Computed values

formula; symmetry; case; theory; remark; result; experiment
orthorhombic Ag2Mg; Immm; (001) slab, 4.4 Å slab; DFT-LDA; -; surface energy per unit area 1.4 J/m²; -
MgCdTeSe; I212121; -; HSE; doubtful: it includes the strain energy of another functional's geometry; ΔE_mix vs. I-42d MgCdTe2 and I-42d MgCdSe2 16.18 meV atom⁻¹; -
MgCrO4; Cmcm; -; GGA-PBEsol; -; "lattice parameter along the a axis 5.474 Å; b 8.330 Å; c-axis length 6.361 Å; density 3.212 g/cc; ⟨dNN⟩ 1.713 Å; mean interatomic distance between magnesium and its 6 nearest neighbouring atoms 2.088 Å"; a = 5.497, b = 8.368, c = 6.147 Å (diffraction, on the paper's own axes)
rhombohedral ordered AlP0.5As0.5; R3m; point defect Sn_{Al} (next to 3 As and 1 P), site fraction 1/14; SCAN; doubtful: it includes the strain energy of another functional's geometry; ΔE_sub 2.4 eV; -
Zn2SeTe; P3m1; -; HSEsol; -; computed Eg 1.4 eV; ZnSe0.5Te0.5 (alloy, F-43m): band gap 2.3 eV
Sc2InGaSi4O14; C2; -; vdW-DF2; doubtful: it includes the strain energy of another functional's geometry; formation energy from the elements -2.8 eV/atom; -
MnTe2; Pa-3; (001) surface, 13.4 Å film; GGA-PBE; -; total magnetic moment per atom 1.1 μ_B/atom; -
monoclinic LiPS3; C2/m; (110) slab, 5.6 Å slab; vdW-DF2; -; electron affinity χ 4.3 eV; -
tetragonal BaMg2Pb2; P4/nmm; (100) slab, 7.4 Å slab; GGA-PBEsol; -; surface energy per unit area 0.7 J/m²; -
rhombohedral S8Sn3Ti; R-3m; -; GGA-PBE; -; "lattice parameter along the a axis 7.464 Å; c-axis length 17.54 Å"; -
orthorhombic LaN4Sc3; Cmmm; neutral point defect V_{Sc} (site 2 of 2), 32-atom supercell; r²SCAN; doubtful; total magnetization of the cell 2.927 μ_B; -
tetragonal LaLiO4V; P4/nmm; -; GGA-PBE; -; average volume per atom 12 A^3/atom; -
trigonal CN2Ti3; P-3m1; (10-10) slab, 5.2 Å slab; optB88-vdW; doubtful: it includes the strain energy of another functional's geometry; surface energy per unit area 3.3 J/m²; -
Mg3Zn2O5; Immm; (010) surface, 6.4 Å film; PBE+D3(BJ); doubtful: it includes the strain energy of another functional's geometry; surface energy per unit area 1.2 J/m²; -
monoclinic Ge3PbSSeTe2; Pm; point defect As_{Se}, site fraction 1/4; DFT-LDA; -; computed electronic gap between occupied and empty levels 0.000 eV; -
rhombohedral C3Hf4N; R-3m; neutral point defect V_{N}, 32-atom cell, μi = μi(pure element); GGA-PBE; -; E_f 3.4 eV; -
tetragonal Cu4Zn; I4/m; (110) slab, 8.2 Å slab; rSCAN; -; work function φ 4.4 eV; -
NiZnInSb; P3m1; -; SevenNet-0 (machine-learned potential); -; formation energy from the elements -0.2 eV/atom; -
orthorhombic MoO8SnV2; Immm; -; LAK; -; computed Eg 0.0 eV; -
B2 CoSi; -; point defect Ru_{Co}, site fraction 1/16; GGA-PBEsol; doubtful: the average over energy may be far from the value at the Fermi level itself, and can even change the other way; "DOS within ~0.4 eV of EF 0.667 states/eV per atom; spin polarization near EF -28.43 %"; -
hexagonal ordered Ta0.5Nb0.5C; P-6m2; (11-20) slab, 5.6 Å slab; r²SCAN; -; surface energy per unit area 2.2 J/m²; -
rhombohedral ordered InP0.6Sb0.4; R3m; (11-20) slab, 8.7 Å slab; GGA-PBEsol; -; IP 4.9 eV; -
orthorhombic Ge2N2O; Cmc21; (110) slab, 14.8 Å slab; PET-OMat-S (machine-learned potential); -; surface energy per unit area 1.3 J/m²; -
SnPBr; Cm; -; PBE0@PBE; -; computed Eg 1.5 eV; -
rhombohedral ordered In0.2Ga0.4Al0.4Sb; R3m; -; PET-OMat-S+D3(BJ) (machine-learned potential); -; lowest zone-centre optic mode frequency (negative when imaginary) 27.63 1/cm; -
Ca3GeN; Pm-3m; -; PET-OMat-S (machine-learned potential); -; average volume per atom 22 A^3/atom; volume 21.53 Å³/atom (diffraction)
NiCO3; R-3c; Zn substituting for Ni, 1 in 8; HSEsol; -; "computed maximum gap around the Fermi energy 5.014 eV; computed electronic gap between occupied and empty levels 5.014 eV; total magnetization of the cell 2 μ_B; maximum local spin moment 1.735 μ_B"; -
orthorhombic O8PbSn3; Cmmm; (100) slab, 10.2 Å slab; HSE06@PBE; -; computed direct band gap 1.691 eV; -
rhombohedral ordered In0.6Ga0.4P0.4As0.6; R3m; -; r2SCAN+D4; doubtful: the gap is so narrow that the bands may be inverted; reciprocal of the direction-averaged inverse hole effective mass 0.087 mₑ; -
orthorhombic ordered Hf0.5Zr0.5O2; Pmmn; (100) slab, 7.1 Å slab; LAK; -; electron affinity χ 2.1 eV; -
cubic BaHg; Pm-3m; (110) slab, 11.6 Å slab; r²SCAN; -; DOS within ~0.2 eV of EF 0.843 states/eV per atom; -
ε-TiH2; I4/mmm; (101) surface, 5.1 Å film; DFT-LDA; -; work function φ 4.5 eV; -